First-principles data

DFT (r2SCAN) run on AlSc3N4 (Pm-3m), biaxial ε∥ = +3%, (001) plane finished: ΔE vs. the undeformed cell = 24.48 meV per atom, average in-plane stress (tensile positive) = 11.51 GPa
PET-OMat-S (machine-learned potential) run on Sc2ZrZn (P4/mmm) (remark: without LO-TO splitting) finished: highest phonon wavenumber at q = 0 (without LO–TO splitting) = 190 cm⁻¹
vdW-DF run on MgAgAlTe3 (Cm) finished: cell volume per atom = 34.0 Å3/atom
hybrid DFT (HSE06) run on Mg2Hg2S2SeTe (Cm) finished: electron effective mass m* = 0.15 m₀
TM run on Cd5MgS2Te4 (P3m1), at 1.5 gigapascals finished: cell volume per atom = 29.9 Å3/atom
PET-MAD-S 1.6 (machine-learned potential) run on InBiF4 (C2/c) finished: K0 = 16 GPa
hybrid DFT (HSE06) run on RhPdZnAl (P4mm), +3% uniaxial strain along [110], other dimensions held finished: softest optical mode frequency at q = 0 (negative if unstable) = 106.3 cm⁻¹
DFT (r2SCAN) run on AlZrSe (P4/nmm), lattice parameters set to ZrGaSe values finished: electronic DOS in a window of about ±0.2 eV centered on the Fermi energy = 0.458 states/eV per atom, direction-averaged ωp = 4.271 eV, ωp (basal plane) = 5.058 eV, c-axis Drude plasma frequency = 1.887 eV, ρ × λ (directional average) = 17.62 10⁻¹⁶ Ω m², ab-plane ρ × λ = 13.77 10⁻¹⁶ Ω m²
DFT (r2SCAN) run on Fe4SbAs (Imma) finished: magnetization M = 1.81 Bohr magnetons per atom
evGW0@r2SCAN run on MgBaSe2 (Cmcm) finished: calculated min. direct gap = 3.536 eV
DFT (PBEsol) run on Ag2Au3Ni3 (Fmm2) finished: cell volume per atom = 14.5 Å3/atom
HSEsol run on AlCu2Ru (F-43m) finished: softest optical mode frequency at q = 0 (negative if unstable) = 181.0 cm⁻¹
BLYP run on HgCd4O5 (I4/m) finished: electronic DOS in a window of about ±0.2 eV centered on the Fermi energy = 0.159 states/eV per atom
r2SCAN+rVV10 run on Cd2Sn2SeTe3 (R3m) finished: electronic DOS in a window of about ±0.2 eV centered on the Fermi energy = 0.181 states/eV per atom
DFT (PBEsol) run on AgRbCsSb (Ama2), biaxial ε∥ = +1.5%, (001) plane (remark: doubtful) finished: mean clamped-ion dielectric constant = 6.998, long-wavelength index of refraction (isotropic average) = 2.645
rVV10 run on Pt2VSe4Te2 (C2/m) finished: magnetization M = 0.17 Bohr magnetons per atom
DFT (PBEsol) run on RhKS2 (P-3m1) (remark: doubtful) finished: ε(0) = 11.8
DFT (PBEsol) run on Ga4PSb3 (P-4m2) finished: cell volume per atom = 26.2 Å3/atom
r2SCAN+rVV10 run on Hf2ZrTi3N6 (C2/m) finished: E_f = -1.98 eV/atom
DFT (r2SCAN) run on bixbyite diindium trioxide, biaxial ε∥ = +1.5%, (111) plane finished: cell volume per atom = 13.3 Å3/atom [expt.: unstrained In2O3 (Ia-3): volume = 12.94 Å³/atom (diffraction)]
DFT-LDA run on SnPb3Se4 (R-3m), biaxial ε∥ = -2%, (0001) plane finished: cell volume per atom = 26.2 Å3/atom
DD-r2SCANH+SOC run on Mg4BiSbN6 (Cm) finished: calculated bandgap = 2.46 eV
DFT (r2SCAN) run on V3Si (P4/mmm) finished: crystallographic density Dx = 5.782 g/cm3, average distance from each atom to its closest neighbor = 2.566 Å, a = 3.104 Å, length of lattice vector c = 5.391 Å, mean bond length between the Si site and its 14 nearest neighbours = 2.732 Å [expt.: V3Si (Pm-3n): density = 5.67 g/cm³ (X-ray)]
optB86b-vdW run on cadmium metastannate (CdSnO3) (R3c) finished: calculated min. direct gap = 0.885 eV [expt.: CdSnO3 (Pnma): band gap = 3.0 eV (powder)]